DFT results

[GGA-PBE] Pb4As [I4/mmm], +3% [100]/[001] shear strain: density of states N(E) averaged over approximately E_F ± 0.2 eV = 0.491 states/eV per atom, E(ε) − E(0) = 1.503 meV per atom, τ = 0.490 GPa
[HSE06@PBE] matlockite (PbFCl) [P4/nmm], (100) in-plane biaxial strain of -2%: calculated smallest direct gap = 4.535 eV [experiment: unstrained PbFCl (P4/nmm): optical gap 4.59 eV (single crystal, transmission edge)]
[MACE-MPA-0 (machine-learned potential)] ordered CsCl0.5I0.5 [R-3m] (remark: without LO-TO splitting): maximum zone-center phonon frequency (no LO-TO splitting) = 88 1/cm
[MACE-MPA-0 (machine-learned potential)] La4PbSrO8 [Amm2]: ΔH_f = -3.1 eV per atom
[GGA-PBEsol] Al3Cu [C2/m], uniaxial strain ∥ [100]: -1.2%: lattice parameter a = 8.873 angstrom, lattice parameter b = 2.809 angstrom, c = 4.812 angstrom, crystallographic density D_x = 4.080 g/cc, average nearest-neighbor distance ⟨d_NN⟩ = 2.641 angstrom, distance from copper to the closest atom in its first coordination shell = 2.628 angstrom
[PBE+D3(BJ)] ordered Mo0.5W0.5Se2 [P-3m1]: CBM effective mass = 0.53 m_e
[GW (G₀W₀@PBE)] InP, uniaxial strain ∥ [110]: -0.5%: calculated smallest direct gap = 1.269 eV [experiment: unstrained InP (zincblende, F-43m): band gap 1.34 eV (298 K, direct)]
[revPBE+D3(BJ)] ordered LiCl0.5Br0.5 [P3m1], (0001) in-plane biaxial strain of +1%: lowest ω_opt(Γ) (< 0 if imaginary) = 58.82 1/cm, one-third of the trace of the high-frequency dielectric tensor = 2.643
[SevenNet-0 (machine-learned potential)] Sr2ZrRuO6 [C2/m], -0.8% uniaxial strain along [001]: volume per atom = 13 Å³ per atom
[MACE-MPA-0+D3(BJ) (machine-learned potential)] ordered Ga0.5Al0.5P [Cm], ordered, space group Cm, 56% unlike pairs: energy relative to the Cm ordering with 44% unlike pairs = 0.160 meV per atom
[GGA-PBEsol] PtSe2, sheet, -0.5% uniaxial strain in its plane, at right angles to a shortest lattice vector (remark: doubtful): CBM effective mass = 0.28 m_e
[GGA-PBE] 51R-SiC, (0001) in-plane biaxial strain of +1.5%: directionally averaged hole effective mass (harmonic mean) = 0.507 m_e, E(ε) − E(0) = 8.167 meV per atom, mean in-plane stress σ_∥ (positive = tensile) = 8.149 GPa [experiment: unstrained SiC (α, P63mc): hole mass 1 m_e (weighted average)]
[GGA-PBE] SbNbC2 [P63mc]: calculated bandgap = 0.0 eV
[PET-OMat-S (machine-learned potential)] AlAs [Fm-3m], on the lattice of SnAs: compression modulus = 15 GPa [experiment: unstrained AlAs (F-43m): bulk modulus 74 GPa (X-ray diffraction in a diamond anvil cell)]
[HSE] ZnMg2O3 [P-3m1]: calculated smallest direct gap = 5.059 eV
[r²SCAN] InPdSc2 [F-43m]: crystallographic density D_x = 6.669 g/cc, average nearest-neighbor distance ⟨d_NN⟩ = 2.930 angstrom, lattice parameter a = 6.767 angstrom, average distance from the Sc site to its 8 nearest neighbors = 2.930 angstrom